HgBeS2 [I-42d] / r²SCAN / electrons' distance to the next band at their edge 0.85 eV / holes' least distance to the next band, among the states near their edge 0.11 eV / hole mass in the lightest direction 0.75 mₑ / hole mass in the heaviest direction 0.99 mₑ / distance from the holes' edge to the other spin's 0.00 eV / holes' distance to the next band at their edge 0.16 eV
HoNi4Au [F-43m] / r²SCAN (remark: 4f moments left out) / largest atomic moment 0.41 μB / magnetisation 0.19 T / size of the spin polarisation at Fermi level 69 % / lead of parallel spins over the best other order 7 meV per magnetic atom
AlGaCu2Te4 [I-4, No. 82] / HSE06 / calculated least direct gap 1.66 eV / calculated band gap with spin-orbit coupling 1.34 eV; vs lab value: AlGaCu2Te4 (alloy, I-42d): band gap = 1.42 eV (nanostructure), band gap = 1.65 eV (film, optical absorption)
ReVSi4 (10-2) surface [P2_1/m, No. 11] / r²SCAN / surface energy 2.16 J/m²
GaSi3O3N3 [P-6m2] / r²SCAN / density 2.63 g/cm³ / energy above competing phases 245 meV/atom / cohesive energy 5.68 eV/atom
Cd8Hg22GdLiS32 [P-42m, No. 111] / r2SCAN+rVV10 (remark: the magnetic order is undecided) / magnetic moment 0.11 μB per atom
Ta8Ti3AlLa8KO40 [P-1, No. 2] / r²SCAN / formation energy -3.35 eV per atom
Zn6Sr5NaO12 [Pmn2_1, No. 31], neutral vacancy on the O sublattice, O-rich / r²SCAN / formation energy 0.87 eV
Cs3B3Te2Se4 [C2/c, No. 15] / r2SCAN+rVV10 / shear modulus 10 GPa / Young's modulus 25 GPa
Rh3ErSi2 [P6_3/mmc, No. 194] / r²SCAN / formation energy -1.12 eV per atom
Gd16O25 [R3, No. 146] / HSE06 / calculated least direct gap 0.37 eV
V2CuGa4 [P4/mbm] / r²SCAN / shear modulus 69 GPa / Young's modulus 170 GPa